Simulation summary

Q: What does PBEsol+SOC give for NdIr2Cd (Pmma)?
A: The DOS near E_F (about ±0.2 eV) is 0.957 states/eV per atom.

Q: What does r²SCAN give for Cd1 Cs1 N3 O6 (R3, no. 146)?
A: The cell volume per atom is 14.7 Å³ per atom.
Experiment gives it a volume of 14.77 Å³/atom (diffraction).

Q: What does GGA-PBEsol give for Hf3Co2Ga3 (P-62m)?
A: The formation energy from the elements is -0.55 eV per atom.

Task: estimate the GGA-PBEsol result for PtNi3Ge2 (platinum nickel germanide) (P3m1, no. 156).
Answer: cell volume per atom 12.7 Å³ per atom

Task: estimate the r²SCAN result for As1 Pd1 Sb1 Sr1 Zn1 (P4/nmm, no. 129).
Answer: formation energy from the elements -0.70 eV per atom

Q: What does GGA-PBEsol give for divanadium carbide (V2C) (P-3m1, no. 164) (remark: without LO-TO splitting)?
A: The ω_max(Γ) is 699 cm^-1.

Q: What does HSE give for Cu2 Hg1 S3 Se1 Si1 (Cm, no. 8)?
A: The formation energy from the elements is -0.49 eV per atom.

Task: estimate the r²SCAN result for As6 Ga4 In3 N1 (R3m, no. 160).
Answer: formation energy from the elements -0.22 eV per atom